First-principles data

According to BEEF-vdW, a neutral missing tellurium atom (4-fold site) in Ga₂Te₅ in C2/m, #12 (35-site supercell) has a theoretical largest E_g near the Fermi energy of 0.285 eV and a theoretical energy separation between the highest filled and lowest empty states of 0.000 eV. When Ga2Te5 (I4/m) is measured, the smallest direct gap is 1.36 eV (film, optical absorption corrected for scattering).

According to HSE06+D3(BJ), iodine replacing sulfur (site 2 of 4) in ordered In₀.₈₇₅Ga₀.₁₂₅Se₀.₅S₀.₅ in P3m1, #156 (1 in every 12 substituted) has a theoretical largest E_g near the Fermi energy of 1.171 eV and a theoretical energy separation between the highest filled and lowest empty states of 0.000 eV.

At the PBEsol level, germanium replacing phosphorus (next to 4 In) in In₄Al₃P₂As₅ in Cm, #8 (1 in every 6 substituted) shows a theoretical largest E_g near the Fermi energy of 0.279 eV and a theoretical energy separation between the highest filled and lowest empty states of 0.000 eV.

According to HISS+SOC, calcium replacing barium in Ba₂Nb₂O₇ in C2/m, #12 (1 in every 6 substituted) has a theoretical largest E_g near the Fermi energy of 6.500 eV and a theoretical energy separation between the highest filled and lowest empty states of 6.500 eV.

At the LAK level, a neutral missing magnesium atom in LiMgCl₂Br in P2₁/m, #11 (30-site supercell) shows a theoretical largest E_g near the Fermi energy of 3.804 eV and a theoretical energy separation between the highest filled and lowest empty states of 1.505 eV.

At the HISS level, lithium replacing sodium (8-fold site) in Na₂PtSe₂ in Cmc2₁, #36 (1 in every 12 substituted) shows a theoretical largest E_g near the Fermi energy of 2.272 eV and a theoretical energy separation between the highest filled and lowest empty states of 2.272 eV.

According to DD-RSH-CAM, antimony replacing nitrogen (next to 1 P) in Zn₂PN₃ in Cmc2₁, #36 (1 in every 18 substituted) has a theoretical largest E_g near the Fermi energy of 3.071 eV and a theoretical energy separation between the highest filled and lowest empty states of 3.071 eV. Experimentally, undoped Zn2PN3 (Cmc21) has a band gap of 4.2 eV (powder, N K-edge X-ray emission and absorption spectroscopy).

At the HSE06 level, a neutral missing oxygen atom (next to 2 Mg) in MgAc₂O₄ in I4/mmm, #139 (35-site supercell) shows a theoretical largest E_g near the Fermi energy of 2.991 eV and a theoretical energy separation between the highest filled and lowest empty states of 1.021 eV.

According to HSE06, a neutral missing sulfur atom (site 1 of 4) in Cd₅ZnS₄Te₂ in P3m1, #156 (36-site supercell) has a theoretical largest E_g near the Fermi energy of 0.850 eV and a theoretical energy separation between the highest filled and lowest empty states of 0.850 eV.

According to HSE06+D3(BJ), Sb₁₃PSe₁₄Te₇ in R3, #146 has a theoretical largest E_g near the Fermi energy of 0.511 eV and a theoretical energy separation between the highest filled and lowest empty states of 0.511 eV.

According to LC-ωPBE, chalcopyrite AgInSe₂ in I4̄2d, #122 has a theoretical largest E_g near the Fermi energy of 5.601 eV and a theoretical energy separation between the highest filled and lowest empty states of 5.601 eV. Experimentally, it has a band gap of 1.18 eV.

According to LDA, Bi substituting for Se (site 4 of 6) in Sn2Ge2Se3Te in Pm (1 in 12) has a theoretical largest E_g near the Fermi energy of 0.465 eV and a theoretical energy separation between the highest filled and lowest empty states of 0.000 eV.

According to HISS, ScAlTa₂O₈ in P2/m, #10 has a theoretical largest E_g near the Fermi energy of 4.660 eV and a theoretical energy separation between the highest filled and lowest empty states of 4.660 eV.

According to r²SCAN, the neutral lutetium self-interstitial in LuScTa₂O₈ in C2, #5 (24-site supercell) has a theoretical largest E_g near the Fermi energy of 2.917 eV and a theoretical energy separation between the highest filled and lowest empty states of 0.000 eV.

According to r2SCAN+D3(BJ)-ATM, a neutral missing aluminum atom in Sr₂AlO₃H in I4mm, #107 (35-site supercell) has a theoretical largest E_g near the Fermi energy of 3.719 eV and a theoretical energy separation between the highest filled and lowest empty states of 0.055 eV.

According to DD-r2SCANH, copper replacing zinc (site 1 of 2) in ordered Mg₀.₄Cd₀.₂Zn₀.₄O in Imm2, #44 (1 in every 10 substituted) has a theoretical largest E_g near the Fermi energy of 3.484 eV, a theoretical energy separation between the highest filled and lowest empty states of 3.484 eV, a total magnetic moment per cell of 1 Bohr magnetons and a largest atomic spin magnetic moment of 0.828 Bohr magnetons.